Simulation summary

mixed-valence perovskite CsAuBr₃
functional: revPBE+D3
lattice parameter a: 7.783 angstrom
lattice parameter c: 11.468 angstrom
experimental value: a = 7.787 Å (tetragonal distorted perovskite, single crystal, 298 K, single-crystal X-ray diffraction)

cubic Heusler Ni₂MnGa
functional: optB86b-vdW
lattice parameter a: 5.759 angstrom
experimental value: a = 5.825 Å (L2_1, 298 K)

calcium metagermanate perovskite (Pnma)
functional: rVV10
shear modulus (isotropic average): 95.7 GPa
orientation-averaged Young's modulus: 240 GPa
Poisson's ratio of a randomly oriented polycrystal: 0.252
C11: 275 GPa
C12: 102 GPa
C13: 96.8 GPa
experimental value: shear modulus 109 GPa (perovskite, isotropic aggregate value)

RbCuZrSe3 (Cmcm), on the r2SCAN+rVV10 structure
functional: PBE0
computed minimum direct band gap: 1.64 eV
experimental value: band gap 0.95 eV (diffuse reflectance)

MnAl2O4 spinel (Fd-3m)
functional: HSE06+D3
remark: D3 may have made this false
mean atomic volume: 9.6 Å³/atom

TbScO3 (Pnma)
functional: vdW-DF-cx
lattice parameter a: 5.718 angstrom
b lattice parameter: 7.874 angstrom
lattice parameter c: 5.416 angstrom
experimental value: a = 5.73, b = 7.916, c = 5.464 Å (orthorhombic perovskite, Pnma setting, powder X-ray diffraction, on the paper's own axes)

Ga2SnGeS6 (Fdd2)
functional: MS2
ΔHf: -0.56 eV atom⁻¹

Fe₂B₂O₅ (iron(II) pyroborate) (P-1)
functional: r²SCAN+D4
remark: in its own antiferromagnetic order
net spin moment: 0.00 μB/atom

α-manganic oxide (Pbca)
functional: optB88-vdW
local spin moment on Mn: 3.24 Bohr magnetons
experimental value: ordered moment 4.2 μB (for Mn, 2 K, neutron powder diffraction)

D023 hafnium trialuminide
functional: LDA
lattice parameter a: 3.929 angstrom
lattice parameter c: 16.893 angstrom
experimental value: a = 3.988, c = 17.157 Å (diffraction)

rock salt baria
functional: r²SCAN+D4
ε(0): 57.1
experimental value: static permittivity 34 (rocksalt)

corundum-type Mg₄Nb₂O₉
functional: RPBE
ε(0): 15.8
experimental value: static permittivity 11 (ceramic, microwave frequency)

Ir3Ge7-type trimolybdenum heptaantimonide
functional: revPBE+D3
lattice parameter a: 9.466 angstrom
experimental value: a = 9.591 Å (Ir3Ge7 type)

chalcopyrite silver selenogallate
functional: r²SCAN
lattice parameter a: 6.016 angstrom
lattice parameter c: 10.995 angstrom
experimental value: a = 5.96 Å

Be₄B (tetraberyllium boride) (P4/nmm)
functional: vdW-DF-cx
lattice parameter a: 3.358 angstrom
lattice parameter c: 7.035 angstrom
experimental value: a = 3.365, c = 7.05 Å (tetragonal)

SrZrO3 (Pnma)
functional: vdW-DF-cx
ΔHf: -3.46 eV atom⁻¹
experimental value: formation enthalpy -1767.3 kJ/mol (298 K)

CuF (F-43m)
functional: PBEsol
mean atomic volume: 13.5 Å³/atom

zinc-blende BeS (F-43m)
functional: OFR2
ΔHf: -1.13 eV atom⁻¹
experimental value: formation enthalpy -233 kJ/mol (298 K, thermochemical tables)

tenorite (copper monoxide)
functional: rVV10
net spin moment: 0.00 μB/atom

CsBiGeS4 (P21/c)
functional: BEEF-vdW
lattice parameter a: 6.776 angstrom
b lattice parameter: 7.149 angstrom
lattice parameter c: 19.544 angstrom
β angle: 111.10 degrees

K2PdSe10 (Pbam)
functional: r²SCAN+rVV10
ΔHf: -0.44 eV atom⁻¹

ZrCl₃ (zirconium(III) chloride) (P6₃/mcm)
functional: HSE06
lattice parameter a: 7.171 angstrom
lattice parameter c: 6.092 angstrom
experimental value: a = 6.36 Å (β-TiCl3 type, X-ray diffraction)

alpha-anhydrous sodium tetraborate
functional: B3LYP
ΔHf: -2.59 eV atom⁻¹
experimental value: formation enthalpy -777.7 kcal/mol (298 K, crystalline)

orthorhombic indium orthovanadate, structure relaxed at the r²SCAN level
functional: B3LYP
computed band gap: 4.98 eV